Calculated properties

r2SCAN+D3(BJ) gives a neutral N monovacancy in anatase-type TaNO (30-atom cell) a computed widest band gap in the vicinity of the Fermi level of 1.252 eV and a computed energy gap between occupied and unoccupied states of 0.000 eV. Experiment gives undoped TaNO (P21/c) a band gap of 2.5 eV (approximate value).

DD-r2SCANH gives a neutral F vacancy (site 4 of 4) in KSb4F13 (I-4) (36-atom cell) a computed widest band gap in the vicinity of the Fermi level of 4.657 eV, a computed energy gap between occupied and unoccupied states of 4.657 eV, a total spin magnetic moment of the cell of 1 μB and a maximum site-projected spin moment of 0.161 μB.

HSE06 gives trigonal Al<sub>6</sub>P<sub>2</sub>As<sub>3</sub>Sb (P3m1, No. 156) a computed widest band gap in the vicinity of the Fermi level of 1.125 eV and a computed energy gap between occupied and unoccupied states of 1.125 eV.

PBEsol predicts that a neutral Cd monovacancy in orthorhombic MgCd<sub>2</sub>Se<sub>3</sub> (Imm2, No. 44) (30-atom cell) has a computed widest band gap in the vicinity of the Fermi level of 1.195 eV and a computed energy gap between occupied and unoccupied states of 0.000 eV.

HSE06 predicts that Cd on the Nb site in ferroelectric LN (1 in 8) has a computed widest band gap in the vicinity of the Fermi level of 2.182 eV, a computed energy gap between occupied and unoccupied states of 2.182 eV, a total spin magnetic moment of the cell of 3 μB and a maximum site-projected spin moment of 0.808 μB. When undoped LiNbO3 (R3c) is measured, the optical gap is 3.85 eV (optical absorption).

HSE06 predicts that orthorhombic Cs<sub>2</sub>Pd<sub>2</sub>CoS<sub>4</sub> (Fmmm, No. 69) has a computed widest band gap in the vicinity of the Fermi level of 1.849 eV, a computed energy gap between occupied and unoccupied states of 1.849 eV and a maximum site-projected spin moment of 1.088 μB.

TASK gives a neutral I monovacancy (site 1 of 6) in monoclinic InAlI<sub>4</sub> (P2<sub>1</sub>/m, No. 11) (24-atom cell) a computed widest band gap in the vicinity of the Fermi level of 2.005 eV and a computed energy gap between occupied and unoccupied states of 2.005 eV.

HSEsol predicts that I substituting for Br (next to 1 Bi) in Cs3Bi2Br9 (P-3m1) (1 in 18) (remark: doubtful: the cells may differ in a second way, such as a distortion that only some of them made, so their differences needn't come from the stated change) has a computed widest band gap in the vicinity of the Fermi level of 3.134 eV and a computed energy gap between occupied and unoccupied states of 3.134 eV. In experiments on undoped Cs3Bi2Br9 (P-3m1), the optical gap is 2.84 eV (spectroscopic ellipsometry).

HSE06 predicts that Na on the Y site in fergusonite-type yttrium orthovanadate (1 in 4) (remark: doubtful: the moment doesn't fit the electron count, so bands are partly filled on this k-mesh) has a computed widest band gap in the vicinity of the Fermi level of 3.483 eV, a computed energy gap between occupied and unoccupied states of 0.000 eV, a total spin magnetic moment of the cell of 1 μB and a maximum site-projected spin moment of 0.318 μB. Experimentally, undoped YVO4 (I41/amd) has a band gap of 3.7 eV (host lattice of activated phosphor).

DD-r2SCANH predicts that a neutral Ir vacancy in Fr3IrF6 (Fm-3m) (40-atom cell) (remark: doubtful) has a computed widest band gap in the vicinity of the Fermi level of 4.443 eV and a computed energy gap between occupied and unoccupied states of 4.443 eV.

WC predicts that tetragonal La<sub>2</sub>GeMoO<sub>8</sub> (I-4, No. 82) has a computed widest band gap in the vicinity of the Fermi level of 2.442 eV and a computed energy gap between occupied and unoccupied states of 2.442 eV.

HSE06 predicts that a neutral S self-interstitial in orthorhombic RaHfS<sub>3</sub> (Amm2, No. 38) (30-atom cell) has a computed widest band gap in the vicinity of the Fermi level of 1.242 eV and a computed energy gap between occupied and unoccupied states of 0.000 eV.